Simulation summary

At the sX-LDA level, tetragonal CdZnSi2As4 (space group I-4) shows a computed energy band gap of 1.61 eV.
According to r2SCAN+rVV10, orthorhombic Zn3CdSSe2Te (space group Ima2) has a computed energy band gap of 0.92 eV.
According to r²SCAN, the (001) surface of V4Rh (space group C2/m) (7.9 Å film) has a computed energy band gap of 0.00 eV.
According to PBEsol+DMFT, a thin (110)-oriented layer of TiVCoAl (~8 Å thick, outermost Al replaced by Ga) has a computed energy band gap of 0.00 eV.
According to GGA-PBEsol, the (11-20) surface of hexagonal dipotassium ditelluride (KTe) (space group P6_3/mmc) (thickness t = 8.3 Å) has a computed energy band gap of 0.78 eV.
According to HSE12s, monoclinic K2HSBr (010) (space group P2_1/m) (thickness t = 12.0 Å) has a computed energy band gap of 4.07 eV.
At the GGA-PBEsol level, the (010) surface of YbH2O2Cl (space group P21/m) (3.5 Å film) shows a computed energy band gap of 0.00 eV.
According to r²SCAN, a thin (110)-oriented layer of WNi2 (approximately 11 Å thick, {111} in cubic notation, with iron replacing the outermost nickel) has a computed energy band gap of 0.00 eV.
According to optB88-vdW, monoclinic NbW4 (110) (space group C2/m) (thickness t = 4.2 Å) has a computed energy band gap of 0.00 eV.
According to HSE, the (101) surface of Pt4Sn (space group I4/m) (10.2 Å film) has a computed energy band gap of 0.00 eV.
According to HSE, 3R-ScAgO2 has a computed energy band gap of 3.56 eV. Experimentally, it has an optical gap of 3.8 eV (powder, diffuse reflectance).
At the GGA-PBEsol level, a thin (100)-oriented layer of Mo2RuNi (film thickness ca. 8 Å, Miller indices {110} in the underlying tetragonal lattice, Cu substitution at the outermost Ni positions) shows a computed energy band gap of 0.00 eV.
At the DFT-LDA level, tetragonal YCo2Si2 (space group I4/mmm) shows a computed energy band gap of 0.00 eV.
At the HSE level, tetragonal Ru2CoNi2Al5 (110) (space group P4/mmm) (thickness t = 8.3 Å) shows a computed energy band gap of 0.00 eV.
According to DFT-LDA, tetragonal ZrCoGe (001) (space group P4/nmm) (thickness t = 12.8 Å) has a computed energy band gap of 0.00 eV.
At the HISS level, triclinic CuCo2As2O8 (001) (space group P-1) (thickness t = 12.4 Å) shows a computed energy band gap of 4.09 eV.
At the BLYP level, monoclinic Zr3Ti5Si4 (space group Pm) shows a computed energy band gap of 0.00 eV.
At the PBEsol+D3(BJ) level, tetragonal CaGa4 (100) (space group I4/mmm) (thickness t = 13.0 Å) shows a computed energy band gap of 0.00 eV.
According to HSE, tetragonal BeZn3S4 (space group I-42m) has a computed energy band gap of 3.92 eV.
According to PBEsol+DMFT, rhombohedral Cr3W3Pt2 (space group R32) has a computed energy band gap of 0.00 eV.
According to r²SCAN, rhombohedral InAl3As2Sb2 (11-20) (space group R3m) (thickness t = 8.5 Å) has a computed energy band gap of 1.23 eV.
According to HSE, the (110) surface of cubic strontium polonide (SrPo) (space group Fm-3m) (thickness t = 11.9 Å) has a computed energy band gap of 1.60 eV.
According to r²SCAN, HfFe4Ge6 (space group I-42m) has a computed energy band gap of 0.35 eV.
According to HSE06+D3(BJ), orthorhombic AlB3N3P (space group Imm2) has a computed energy band gap of 0.00 eV.